Simulation summary

Within r²SCAN, Sr2Nb2O7 [Cmc21] (-1.5% biaxial strain in the (100) plane) is found to have an atomic volume of 13.6 Å³/atom. As measured, unstrained Sr2Nb2O7 (Cmc21) has a volume of 13.58 Å³/atom (diffraction).
MgMn2Se3 [Cmcm] was studied in GGA-PBEsol (remark: doubtful: it includes the strain energy of another functional's geometry), where its heat of formation equals -0.67 eV/atom.
Within LDA, L21 FeCo₂In (at 9 GPa) is found to have a softest optical mode frequency at q = 0 (negative if unstable) of 202.0 1/cm.
Within PW91, orthorhombic PdAg₅Sn₂ [Pmm2] is found to have a calculated VBM–CBM gap of 0.00 eV.
Within PBE+D3(BJ), tetragonal CuGaF₂Cl₂ [P4mm] (remark: doubtful) is found to have an atomic volume of 19.6 Å³/atom.
Within GGA-PBE, cubic Li₂LaGa [Fm-3m] is found to have an incompressibility of 41 GPa.
monoclinic HfTi₂VO₈ [Pm] (+0.8% uniaxial strain along [100]) was studied in BLYP, where its total magnetic moment per atom equals 0.08 Bohr magnetons per atom.
Within rigid-ion Morse (force field), tetragonal SrAl₂ZrO₆ [I-42m] (at 5 GPa) is found to have an atomic volume of 10.1 Å³/atom.
tetragonal ScGaN₂O₈ [P-4] was studied in MACE-MPA-0 (machine-learned potential) (remark: without LO-TO splitting), where its highest Γ-point phonon frequency equals 908 1/cm.
Within PBE+D3(BJ), trigonal WMo₂S₆ [P3m1] (+2% uniaxial strain along [11-20]) (remark: doubtful) is found to have a conduction-band effective mass of 0.69 m_e.
Within HSE, orthorhombic Fe₂TaNbO₈ [Imm2] (remark: not the ground state) is found to have a total magnetic moment per atom of 0.83 Bohr magnetons per atom.
TaSi2C3 [P3m1] was studied in GGA-PBE, where its density of states N(E) averaged over approximately EF ± 0.2 eV equals 0.383 states/eV per atom.
CrMo3O12 [Pm] was studied in GGA-PBE, where its calculated direct gap Eg,dir equals 1.337 eV.
trigonal Cd₄Zn₂S₃Se₃ [P3m1] (+1.5% shear strain between [11-20] and [0001]) was studied in GGA-PBEsol, where its mh* (harmonic average over directions) equals 0.274 m_e, its energy difference ΔE with respect to the unstrained lattice equals 0.284 meV/atom and its shear stress σs equals 0.247 GPa.
L12 MnNi₃ was studied in GGA-PBEsol (remark: without LO-TO splitting), where its highest Γ-point phonon frequency equals 300 1/cm.
trigonal PdPtTe₂ [P-3m1] was studied in HSE03, where its calculated VBM–CBM gap equals 0.00 eV.
Within r²SCAN, a 2D sheet of V₂MoO₈ (-0.5% uniaxial strain along a shortest lattice vector) is found to have an in-plane strain perpendicular to the loading direction of 0.270 %.
M'-YTaO₄ [P2/c] (-1.5% biaxial strain in the (001) plane) was studied in MACE-MPA-0 (machine-learned potential), where its atomic volume equals 12.5 Å³/atom. As measured, unstrained YTaO4 (P2/c) has a volume of 12.22 Å³/atom (diffraction).
Within GFN1-xTB (tight binding), rhombohedral In₂Al₃P₂As₃ [R3m] is found to have an atomic volume of 23.3 Å³/atom.
Within GGA-PBE, orthorhombic MgAgN [Pnma] (-0.8% uniaxial strain along [100]) is found to have a density of states N(E) averaged over approximately EF ± 0.4 eV of 0.159 states/eV per atom.
Within GGA-PBE, orthorhombic GaVO₄ [Cmmm] (at 10 GPa) is found to have a mh* (harmonic average over directions) of 1.744 m_e.
orthorhombic Al₃GaSb₂As₂ [Fmm2] (+1.6% biaxial strain in the (001) plane) was studied in MACE-MPA-0 (machine-learned potential), where its atomic volume equals 26.8 Å³/atom.
Within PET-MAD-S 1.6 (machine-learned potential), cubic Ta₇Nb [Im-3m] is found to have an atomic volume of 18.2 Å³/atom.
tetragonal Ga₂AlAs₃ [P-4m2] (P-4m2 order with 22% unlike pairs) was studied in MACE-MPA-0+D3(BJ) (machine-learned potential), where its atomic volume equals 22.8 Å³/atom.
monoclinic TiNb₅ [P2/m] was studied in GGA-PBEsol, where its density of states N(E) averaged over approximately EF ± 0.2 eV equals 1.452 states/eV per atom.
orthorhombic AlW₆ [Fmmm] was studied in GGA-PBEsol, where its density of states N(E) averaged over approximately EF ± 0.2 eV equals 0.480 states/eV per atom.
monoclinic SnGe₄Te₅ [Cm] was studied in MACE-MPA-0 (machine-learned potential), where its incompressibility equals 29 GPa.
Within PBE+D3(BJ), trigonal HfZrNbS₆ [P3m1] (+2.4% biaxial strain in the (0001) plane, other dimensions held) is found to have an average distance from each atom to its closest neighbor of 2.538 Å, a minimum first-shell coordination distance d_min of S of 2.525 Å and a longest S–neighbour distance in the first coordination sphere of 2.553 Å.
A 2D sheet of Hf₃S₅Te (+3% biaxial strain in its plane) was studied in GGA-PBEsol, where its calculated VBM–CBM gap equals 1.23 eV.
trigonal MgI₂O₆ [P3] (+0.8% biaxial strain in the (0001) plane) was studied in PET-OMAD-S+D3(BJ) (machine-learned potential) (remark: doubtful: it relaxed to a cell whose proportions differ from the given one's by over 8%), where its energy difference ΔE with respect to the unstrained lattice equals 0.537 meV/atom and its mean in-plane normal stress in the tension-positive convention equals 0.959 GPa.
Within SevenNet-l3i5 (machine-learned potential), orthorhombic TiTa [Cmmm] (remark: without LO-TO splitting) is found to have a highest Γ-point phonon frequency of 178 1/cm.
NaVS2 [C2/m] (+4.5% biaxial strain in the (001) plane, other dimensions held) was studied in r²SCAN (remark: doubtful: the cells may be in different spin or electronic states, so their differences needn't come from the stated change), where its density of states N(E) averaged over approximately EF ± 0.4 eV equals 0.447 states/eV per atom and its largest atomic spin magnetic moment equals 1.812 μB.